crystal; symmetry; system; theory; remark; result; measured
tetragonal BeMg3S4; #121; lattice parameters set to BeCd3S4 values; GLLB-SC; -; theoretical minimum direct band gap 5.958 eV; -
trigonal NbMo3SSe7; #156; -; OFR2; -; density of states within about 0.4 eV of the Fermi energy 0.233 states/eV per atom; -
orthorhombic Ba4Zr4O11; #38; -; MACE-MPA-0 (machine-learned potential); "doubtful; without LO-TO splitting"; maximum zone-center phonon frequency (no LO-TO splitting) 697 cm^-1; -
Ta4V2MnFe; P4/mmm; -; SevenNet-0 (machine-learned potential); -; formation energy per atom -0.2 eV/atom; -
orthorhombic Mg2ZrCu; #63; -; DFT (PBEsol); -; "density of states within about 0.2 eV of the Fermi energy 0.766 states/eV per atom; relative energy vs. the I4/mmm polymorph 81.58 meV per atom"; -
EuGe2-type BaSi2; -; uniaxial [1-100] strain of -1%; CHGNet 0.3.0 (machine-learned potential); -; average volume per atom 26 Å^3/atom; unstrained BaSi2 (P-3m1): volume = 25.20 Å³/atom (diffraction)
triclinic C10H12N2O8Se2; #2; lattice parameters set to C10H12N2O8S2 values; HSE06+D3; -; "avg. NN distance r_NN 1.221 Å; mean bond length between the Se site and its 3 nearest neighbours 1.612 Å"; -
tetragonal KAlSiO4; #82; biaxially strained by -0.5% in the (001) plane; mBJ; -; median optical transition energy 16.76 eV; -
rhombohedral Sc3In2Al2N7; #160; -; PET-OMAD-S (machine-learned potential); without LO-TO splitting; maximum zone-center phonon frequency (no LO-TO splitting) 679 cm^-1; -
cubic Mn3Si; #221; -; r2SCAN meta-GGA; -; formation energy per atom -0.2 eV/atom; Mn3Si (Fm-3m): formation enthalpy = -103 kJ/mol (298 K)
stillwellite-type PbBPO5; -; -; LAK; -; "onset of the high-absorption region (α ≥ 10/μm) 5.656 eV; power reflection coefficient at 589 nm 9.014 %; index of refraction at 589 nm 1.858; extinction coefficient κ (λ = 589 nm) 0.000; index of refraction at 193 nm 2.329; extinction coefficient κ (λ = 193 nm) 0.437"; -
tetragonal Ba2SnBi5; #107; lattice parameters set to Ba2AlBi5 values; HSE06 hybrid DFT; -; theoretical band gap E_g 0.0 eV; -